{"compound": "Zr2TiVSb2", "space_group": "P-4m2", "method": "r²SCAN", "remark": "the magnetic order is undecided", "maximum local moment m_max [μB]": 1.04, "magnetic polarization J [T]": 0.03, "absolute DOS spin polarization at E_F [%]": 11}
{"compound": "LiNO2", "space_group": "No. 44", "method": "r²SCAN", "volume per atom [Å^3/atom]": 10.1}
{"compound": "marcasite-type ruthenium diarsenide", "method": "r²SCAN+rVV10", "magnetic moment per atom [μB per atom]": 0.00}
{"compound": "PdSeS", "space_group": "No. 19", "method": "r²SCAN, for the best-conducting or the mean polarisation", "ħω at interband Im ε = 1 (best-conducting or mean polarization) [eV]": 0.79}
{"compound": "scandium orthoaluminate (ScAlO3)", "space_group": "No. 194", "method": "G0W0 from r²SCAN", "minimum direct band gap E_g (G0W0 on r2SCAN) [eV]": 7.28, "offset of the smallest direct gap above the band gap in G0W0 starting from r2SCAN [eV]": 0.19}
{"compound": "CuNd2KS4", "space_group": "No. 63", "method": "r²SCAN", "crystal density [g cm⁻³]": 4.37, "energy relative to competing phases [meV atom⁻¹]": -12}
{"compound": "rubidium germanium trichloride (RbGeCl3)", "space_group": "No. 161", "method": "r²SCAN+rVV10", "largest squared coupling factor of the longitudinal thickness mode [%]": 5.7, "largest e_33 over all crystal orientations [C/m²]": 0.35, "maximum effective transverse piezoelectric coefficient e31,f [C/m²]": 0.62, "highest thin-film figure of merit for energy harvesting (e31,f²/ε) [GPa]": 4.0, "piezoelectric d coefficient for hydrostatic loading [pC/N]": 5.6, "minimum principal converse piezoelectric coefficient d with the field along the polar axis [pC/N]": -19.4}
{"compound": "Nb3MgLiO9", "space_group": "No. 158", "method": "r²SCAN", "magnetic moment per atom [μB per atom]": 0.00}
{"compound": "BaP2O6", "space_group": "Pna21", "method": "at 0 K, r²SCAN", "max. clamped EO coefficient r_ij [pm/V]": 0.36, "constant-strain EO figure of merit n³r in the most favorable direction [pm/V]": 1.6, "maximum ratio of clamped n³r to the dielectric constant in the field direction [pm/V]": 0.21}
{"compound": "BaNi2Sb2", "space_group": "I4/mmm", "system": "wavelength: 633, thickness: 10", "method": "PBEsol, for the best-conducting or the mean polarisation", "remark": "above a zero of ε1 at 0.96 eV that is too damped to count", "lowest plasmon energy for the most conductive or the average polarisation [eV]": 11.97}
{"compound": "CrMoB2", "space_group": "No. 119", "method": "r²SCAN, from the optical spectrum", "intraband plasma frequency [eV]": 2.35}
{"compound": "NiLa3N", "space_group": "No. 62", "method": "PBEsol", "volume per atom [Å^3/atom]": 22.6}
{"compound": "UAl2O6", "space_group": "No. 162", "system": "temperature: 300", "method": "r²SCAN", "r2SCAN Boltzmann-transport lattice thermal conductivity κ_l along the best-conducting direction at room temperature [W/(m·K)]": 22.16, "κ_lat along the lowest-conductivity axis (T = 300 K, BTE, r²SCAN) [W/(m·K)]": 21.78, "ratio of maximum to minimum directional lattice thermal conductivity at room temperature from the Boltzmann transport equation with the r2SCAN functional": 1.02, "Tr(κ_L)/3 of the isotopically pure material at room temperature (BTE, r2SCAN functional) [W/(m·K)]": 21.93, "mean phonon Γ/ω at room temperature (r2SCAN BTE) [%]": 1.0, "proportion of κ_L due to wave-like phonon tunnelling at room temperature (Boltzmann equation, r2SCAN) [%]": 2}
{"compound": "BeCaSiO4", "space_group": "No. 82", "method": "r²SCAN+rVV10", "crystal density [g cm⁻³]": 2.95, "cohesive energy (E_coh) [eV/atom]": 6.40}
{"compound": "sodium tetrafluoroaurate(III) (NaAuF4)", "space_group": "No. 140", "system": "temperature: 300", "method": "Boltzmann equation in PET-MAD, on a structure that the potential relaxed and DFT didn't", "MLIP-BTE fraction of phonon thermal conductivity arising from intermode tunneling at room temperature [%]": 13, "four-phonon scattering fraction for heat-carrying phonons at room temperature (BTE, MLIP) [%]": 18, "phonon mean free path at which the normalized cumulative κ_L reaches 0.5 (BTE with an MLFF, T = 300 K) [nm]": 7.8}
{"compound": "LuLiTe2", "space_group": "No. 164", "method": "HSE06", "theoretical smallest valence-to-conduction band separation at the same k-point [eV]": 2.70}
{"compound": "BaLaNb2O6", "space_group": "Fm-3m", "method": "r²SCAN", "magnetic moment per atom [μB per atom]": 0.00}
{"compound": "CaOHF", "space_group": "No. 198", "system": "gap: HSE06, wavelength: 193, thickness: 500", "method": "an independent-particle absorption spectrum (r²SCAN, shifted to HSE06's gap)", "theoretical absorption onset relative to the band gap [eV]": 0.03, "optical constant n at 193 nm": 1.67, "birefringence at 193 nm": 0.000}
{"compound": "Ba2AcSbO6", "space_group": "R-3", "method": "r²SCAN+rVV10", "crystal density [g cm⁻³]": 7.20, "energy relative to competing phases [meV atom⁻¹]": -69, "cohesive energy (E_coh) [eV/atom]": 5.70}
{"compound": "SrSbI", "space_group": "No. 129", "method": "optB86b-vdW", "volume per atom [Å^3/atom]": 33.3}
{"compound": "ZrNi2N2", "space_group": "No. 164", "method": "r²SCAN", "magnetic moment per atom [μB per atom]": 0.00}
{"compound": "MgNa2H4", "space_group": "No. 139", "method": "r²SCAN+rVV10", "crystal density [g cm⁻³]": 1.46, "energy relative to competing phases [meV atom⁻¹]": 18, "cohesive energy (E_coh) [eV/atom]": 2.22}
{"compound": "CaMg2GaN3", "space_group": "Imm2", "method": "HSE06", "theoretical bandgap energy [eV]": 2.50}
{"compound": "Ba2P2Se6", "space_group": "P21/c", "method": "r²SCAN+rVV10", "remark": "without LO-TO splitting", "ω_max(Γ) [cm^-1]": 482}
{"compound": "AuNaTe", "space_group": "No. 11", "method": "r²SCAN+rVV10", "lowest optical phonon frequency at Γ [cm^-1]": 30, "highest Γ-point phonon frequency including LO–TO splitting [cm^-1]": 203}
{"compound": "BeNb2BP", "space_group": "No. 25", "method": "r²SCAN", "ΔH_f [eV/atom]": -0.72}
{"compound": "sulvanite copper niobium selenide", "space_group": "No. 215", "method": "HSE06", "theoretical smallest valence-to-conduction band separation at the same k-point [eV]": 2.79, "crystal density [g cm⁻³]": 5.27, "energy relative to competing phases [meV atom⁻¹]": -131, "measured": "smallest direct gap = 2.45 eV (powder, optical absorption)"}
{"compound": "Sc2Co2In", "space_group": "P4/mbm", "method": "r²SCAN", "signed spin polarisation of the current (majority +, minority −) [%]": 20, "minimum plasma frequency over all directions [eV]": 2.67, "maximum directional plasma frequency ω_p,max [eV]": 3.62, "resistivity × mean free path (ρλ) [10⁻¹⁶ Ω m²]": 17.2, "best-axis resistivity scaling figure of merit ρ_0 × λ [10⁻¹⁶ Ω m²]": 14.6, "resistivity scaling figure of merit ρ_0 × λ (worst axis) [10⁻¹⁶ Ω m²]": 18.9}
{"compound": "Ba2GeBr6", "space_group": "No. 157", "method": "r²SCAN+rVV10", "volume per atom [Å^3/atom]": 31.5}
{"compound": "PdLi2Ge", "space_group": "No. 216", "method": "linear response in r²SCAN", "λ": 0.50}
{"compound": "InMgAgI6", "space_group": "No. 146", "method": "optB86b-vdW", "volume per atom [Å^3/atom]": 35.0}
{"compound": "B2 ZnAg", "method": "linear response in r²SCAN", "λ": 0.39}